First-principles data

wolframite-type ScNbO4 [P2/c, No. 13] by G0W0 with spin-orbit coupling => calculated band gap 5.48 eV; vs experimental value: band gap = 4.8 eV (monoclinic wolframite-type, powder, UV-vis diffuse reflectance)
SrHg2Cd9 [I41/amd] by r2SCAN => shear modulus 22 GPa, Young's modulus 58 GPa
BaSiTeO6(2-1-12) surface [P312, No. 149] by r2SCAN => ionization energy 6.36 eV
Cu4Hg8Ga3RhS16 [I-4, No. 82] by HSE06 => calculated band gap 0.00 eV
R-phase TiNi [P-3, No. 147] by r2SCAN (remark: the magnetic order is undecided) => largest atomic moment 0.34 μB, magnetisation 0.00 T, size of the spin polarisation at Fermi level 0.00 %, lead of parallel spins over the best other order -3 meV per magnetic atom
Ta4Cu3 [P6/mmm], (10-11) surface by r2SCAN => surface energy 2.56 J/m2
BiScO4(11-1) surface [C2/c, No. 15] by r2SCAN (remark: may be polar) => surface energy 1.05 J/m2
ordered Ba0.875Sr0.125CaLaBiO6 [F222, No. 22] by r2SCANh => calculated band gap with spin-orbit coupling 3.80 eV, density 6.66 g/cm³, energy above competing phases 21 meV/atom
Nb5Mo5Si6(111) surface [Cm, No. 8], slab: large by RPBE => adsorption energy of CO by RPBE -2.241 eV
Ti5Ir(010) surface [Cmmm, No. 65] by the study of adsorption in HSE06 (starting from r2SCAN's structures) => adsorption energy of H by HSE06 -1.218 eV
moganite-type AlPO4, hydrogen in an interstitial position (H_i) by derived from the study of a defect (r2SCAN, against HSE06's band edges), and from the study of self-trapping (r2SCAN, with the carrier's self-interaction removed) => cost of replacing a hole by a proton -1.25 eV
Zr4Zn2O [C2/m, No. 12] by r2SCAN => formation energy -1.02 eV/atom